Simulation summary

When La$_{3}$Cr$_{2}$N$_{6}$ [I4/mmm] (ISPIN = 1) is calculated with PBE, the formation energy from the elements is -1.01 eV atom⁻¹.

When Cs$_{2}$TlInF$_{6}$ [Fm$\bar{3}$m] is calculated with PBE0, the net magnetization is 0.00 Bohr magnetons per atom.

When C$_{3}$O$_{3}$N$_{3}$Cl$_{3}$ [P1] is calculated with r2SCAN+D4, the density ρ is 2.00 g cm⁻³ and the E$_{hull}$ (compound itself excluded from the hull) is 312 meV atom⁻¹.

When GdTa2Ge2 [P4/mmm] is calculated with r2SCAN, the G-modulus is 76 GPa and the elastic modulus is 192 GPa.

Experimentally, Sb (amorphous, IV, explosive) has a formation enthalpy of 2.54 kcal/mol (298 K, relative to crystalline Sb III). We ran r2SCAN+rVV10 on Sb [Imma] and found that its formation energy from the elements is 0.01 eV atom⁻¹.

When LiLaTi$_{2}$O$_{6}$ [Pmc2$_{1}$] is calculated with HSE06, the calculated energy gap is 4.53 eV.

When Na$_{2}$BeF$_{4}$ [R3] is calculated with r2SCAN+rVV10, the formation energy from the elements is -3.15 eV atom⁻¹.

When LiPtAl2 [Fm-3m] is calculated with the RPA on formation and cohesion (on PBEsol's orbitals), the compound formation energy from RPA total energies is -0.85 eV atom⁻¹.

We ran r2SCAN+U on Co$_{2}$TcO$_{4}$ [Imma] and found that its density ρ is 5.94 g cm⁻³ and its E$_{hull}$ (compound itself excluded from the hull) is -22 meV atom⁻¹.

We ran r2SCAN on ScCo$_{3}$ [Pm$\bar{3}$m] and found that its formation energy from the elements is -0.02 eV atom⁻¹.

In experiments on KLiTe (P4/nmm), the volume is 30.12 Å³/atom (diffraction). When KLiTe [P4/nmm] is calculated with r2SCAN, the volume is 30.1 A^3/atom.

We ran the filling of voids (a learned potential's choice of filling) on Ca2MnO4 [I4/mmm] and found that its magnesium uptake in atoms per formula unit is 1.

We ran PBE on Cs$_{2}$Au$_{4}$Si [F$\bar{4}$3m] and found that its formation energy from the elements is -0.42 eV atom⁻¹.

Measurements on Ca2CdP2 (Cmc21) find a volume of 23.95 Å³/atom (296 K, diffraction). We ran PBE on Ca2CdP2 [Cmc21] and found that its volume is 24.0 A^3/atom.

When CaTcO$_{3}$ [R$\bar{3}$c] is calculated with r2SCAN, the net magnetization is 0.00 Bohr magnetons per atom.

We ran r2SCAN+U on Co2AsO6 [Pnnm] and found that its volume is 9.2 A^3/atom.

When FeNiSi [P6$_{3}$/mmc] is calculated with r2SCAN+rVV10, the calculated energy gap is 0.00 eV.

When Cs2BaCaCl6 [Fm-3m] is calculated with HSE06, the calculated energy gap is 6.26 eV.

When L21 Cu$_{2}$TiAl is calculated with the RPA on formation and cohesion (on PBEsol's orbitals), the E$_{coh}$ (RPA) is 3.82 eV atom⁻¹.

We ran PBE on Eu$_{2}$AlF$_{7}$ [P$\bar{1}$] and found that its calculated energy gap is 0.48 eV.

We ran r2SCAN+rVV10 on scheelite-type RbIO$_{4}$ and found that its calculated minimum direct energy gap is 3.22 eV.

When AlCr(BO$_{3}$)$_{2}$ [R$\bar{3}$] (u: 5.7, double counting: following, kelvin: 600) is calculated with PBEsol+DMFT at 600 K with U = 5.7 eV, paramagnetic, the gap in the paramagnetic DMFT spectral function is 3.0 eV, the largest long-lived local moment along one axis in paramagnetic DMFT is 3.0 μ_B and the largest unscreened (instantaneous) local moment along one axis within DMFT is 3.11 μ_B.

We ran r2SCAN+U on CsCr$_{2}$F$_{5}$ [C2/c] and found that its density ρ is 4.11 g cm⁻³.

When Lu$_{4}$Bi$_{3}$ [I$\bar{4}$3d] is calculated with PBEsol, the density ρ is 11.79 g cm⁻³ and the N(E$_{F}$) is 1.03 per eV per atom.